DFT results

crystal & space group & system & method & calculated minimum direct band gap [eV] & measured \\
\hline
4H-silicon carbide & - & (11$\bar{2}$0) plane strained biaxially by +1% & DFT (r2SCAN) & 3.686 & unstrained SiC (3C, F-43m): smallest direct gap 6.0 eV (298 K) \\
ScNbO4 & P-4m2 & - & DFT (r2SCAN) & 2.522 & ScNbO4 (monoclinic wolframite-type, P2/c): band gap 4.8 eV (powder, UV-vis diffuse reflectance) \\
CdGeCl6 & - & sheet & DFT (PBEsol) & 2.658 & - \\
Mg$_3$SeTe$_2$ & No. 156 & - & HSEsol & 2.579 & - \\